PBE predicts that wurtzite MgTe (Cmc21 symmetry before relaxation) has a theoretical E_g^dir of 2.365 eV. Experimentally, it has a band gap of 3.49 eV (β, wurtzite, direct).
HSE06@PBE gives KLaZr₂O₆ (space group I4̄2m) (+2.4% equibiaxial strain in (001)) a theoretical E_g^dir of 5.369 eV.
LDA (VWN) gives In₃GaAl₂N₆ (space group Cm) a theoretical E_g^dir of 0.813 eV.
GW (G0W0 from PBE) gives α-BeCl₂ (space group Ibam) (+1% equibiaxial strain in (100)) a theoretical E_g^dir of 9.385 eV.
PBEsol gives CdZnSn2O6 (space group R3) (-1.5% biaxial strain in the (10-10) plane) a theoretical E_g^dir of 1.288 eV.
GW (G0W0 from PBE) gives NaCl-type NaI (under 1.5 GPa pressure) a theoretical E_g^dir of 5.752 eV. Experiment gives NaI (Fm-3m) at ambient pressure a band gap of 5.9 eV (300 K, Tl-activated scintillator).
HSE06@PBE predicts that WMoO₆ (space group Pm) ([100]–[010] shear strain: +0.75%) has a theoretical E_g^dir of 3.904 eV.
HSE06@PBE predicts that SnO (space group Cmc21) (at 4 GPa) has a theoretical E_g^dir of 2.031 eV. Experimentally, SnO (P4/nmm) at ambient pressure has a smallest direct gap of 2.5 eV.
PBE predicts that a sheet of Sc₂SeTe₂ has a theoretical E_g^dir of 1.035 eV.
r²SCAN gives GaN (space group Fm3̄m) (same cell size and shape as AlN) a theoretical E_g^dir of 5.315 eV. Measurements on unstrained GaN (wurtzite, P63mc) find a band gap of 3.4 eV (at Γ).
LDA predicts that Cd₄TeS₃ (space group P4̄3m) (under uniaxial strain of +2.4% in the [111] direction) has a theoretical E_g^dir of 0.444 eV.
PBE gives CuGaPCl (space group R3m) (under uniaxial strain of +4.5% in the [0001] direction) a theoretical E_g^dir of 1.140 eV.
PBEsol predicts that spinel Sn₃N₄ has a theoretical E_g^dir of 0.472 eV. Experimentally, it has a band gap of 1.6 eV (powder, soft X-ray absorption and emission spectroscopy).
PBE+D2 gives Nb₂O₅ (space group P2/m) a theoretical E_g^dir of 2.596 eV. Experiment gives Nb2O5 (orthorhombic, Pbam) a band gap of 3.5 eV.
PBE0@PBE predicts that Y3GaO6 (space group Cmc21) has a theoretical E_g^dir of 6.389 eV. Experimentally, Y3GaO6 (Cmc21) has a band gap of 5.49 eV (powder, UV-visible absorption).
HSE06@PBE predicts that In4TeSeS2 (space group P3m1) has a theoretical E_g^dir of 0.832 eV.
HSE06@PBE predicts that Mo₄SSe₇ (space group Pm) (+2.4% axial strain along [100] at fixed cross-section) has a theoretical E_g^dir of 1.538 eV.
PBE0 gives BN (space group Fmm2) (-2% uniaxial strain along [010]) a theoretical E_g^dir of 6.658 eV. In the lab, BN (hexagonal (layered), P63/mmc) shows a smallest direct gap of 6.42 eV (film, 300 K, photocurrent excitation spectroscopy).
GW (G0W0 from PBE) predicts that HfAsI (space group P3m1) (+1% equibiaxial strain in (0001)) has a theoretical E_g^dir of 2.496 eV.
LAK gives HfP₂S₆ (space group Fdd2) a theoretical E_g^dir of 2.951 eV.
HSE06@PBE predicts that Cd₂Zn₂S₃Se (space group P3m1) (under uniaxial strain of +2.4% in the [11̄00] direction) has a theoretical E_g^dir of 1.587 eV.
HSE06@PBE gives a sheet of Ge2NBr (on the lattice of Ge2NI) a theoretical E_g^dir of 1.830 eV.
LDA predicts that GeSnO₃ (space group Pm3̄m) has a theoretical E_g^dir of 2.395 eV.
PBEsol predicts that SiO₂ (space group Fddd) has a theoretical E_g^dir of 5.601 eV. Experiment gives SiO2 (P42/mnm) an optical gap of 8.75 eV (single crystal, 290 K, optical absorption threshold).